Computed values

## tetragonal SrSnZr2O6 (space group P4/mmm)
GGA-PBE results
volume per atom: 15 A^3/atom

## monoclinic S (space group C2/m)
GGA-PBE results
volume per atom: 20 A^3/atom
measured: S (Fddd): volume 25.76 Å³/atom (298 K, diffraction)